1. IrNaS2 (space group No. 164): LDA (VWN) conduction-band effective mass 0.36 m_e
2. MoGe2C3 (space group No. 156), on the lattice of MoSi2C3: r²SCAN average nearest-neighbor distance 1.921 angstrom, mean bond length between the Ge site and its 4 nearest neighbours 1.910 angstrom
3. Y5InN6 (space group P2/m): PBEsol lowest zone-center optical phonon frequency (negative if imaginary) 89.73 cm-1
4. Sb4O7 (space group P-1): PBEsol V/N 15 Å3/atom
5. LiAlSi (space group F-43m): PET-OMAD-S (machine-learned potential) (remark: without LO-TO splitting) highest-frequency Γ mode without LO–TO splitting 372 cm-1
6. OsB2 (space group P63/mmc): LDA (remark: without LO-TO splitting) highest-frequency Γ mode without LO–TO splitting 735 cm-1
7. Rh9Ta2Zr (space group No. 164): HSE06 lowest zone-center optical phonon frequency (negative if imaginary) 99.65 cm-1
8. Hf3S5Se (space group R3): r2SCAN+D3(BJ)-ATM+SOC formation enthalpy -1.8 eV/atom
9. AlGa2N2P (space group No. 8): PET-OMAD-S (machine-learned potential) (remark: without LO-TO splitting) highest-frequency Γ mode without LO–TO splitting 650 cm-1
10. SiSbSe3 (space group R-3): r2SCAN+D3(BJ) computed Eg 0.8 eV
11. InZnF6 (space group No. 148): r²SCAN lowest zone-center optical phonon frequency (negative if imaginary) 114.1 cm-1
12. AgYS2 (space group No. 164): LDA hole conductivity effective mass (directional harmonic mean) 0.348 m_e, G_Hill 22.84 GPa, modulus of elasticity (Hill average) 62.86 GPa, elastic stiffness constant C11 133.2 GPa, elastic stiffness constant C12 57.90 GPa
13. SnHfS2Te2 (space group No. 156), +1% uniaxial strain along [11-20]: r2SCAN+D3(BJ) V/N 28 Å3/atom
14. HgCs2GeS4 (space group No. 5): HSE06 computed minimum vertical band gap 3.188 eV
15. AlGa3AsSb3 (space group No. 25): PBEsol V/N 27 Å3/atom
16. BiHgBaH (space group No. 129): r²SCAN formation enthalpy -0.5 eV/atom
17. SbGaTe3 (space group No. 11): HLE17 conduction-band effective mass 0.15 m_e
18. Li3TaO4 (space group C2/m), +2% biaxial strain in the (001) plane, other dimensions held: DSH computed minimum vertical band gap 5.818 eV; vs measured: unstrained Li3TaO4 (alloy, Fm-3m): smallest direct gap = 4.95 eV (diffuse reflectance)
19. Ga4AlP2As3 (space group R3m), -3% biaxial strain in the (0001) plane: SevenNet-l3i5 (machine-learned potential) energy relative to the unstrained structure 19.22 meV/atom, mean in-plane stress (negative in compression) -4.785 GPa
20. Al2Y (space group No. 191), -1% biaxial strain in the (0001) plane: LDA (remark: doubtful) energy relative to the unstrained structure 2.207 meV/atom
21. NaCaCoH6 (space group F-43m): evGW0@r2SCAN computed Eg 4.1 eV
22. Rh4Zr4ZnMg3 (space group No. 107): r²SCAN mean density of states in a window of roughly ±0.4 eV centred on EF 0.588 states/eV per atom, frequency of the highest optical mode at Γ in the computed cell 317.9 cm-1, ΔH_mix relative to MgZrRh (P4/nmm) and ZnZrRh (P4/nmm) 1.252 meV/atom
23. AlLuMgO4 (space group No. 74), +2% uniaxial strain along [010], other dimensions held: HSE06 computed Eg 4.9 eV
24. AuBO2 (space group No. 9), on the lattice of AgBO2: M11 computed minimum vertical band gap 7.065 eV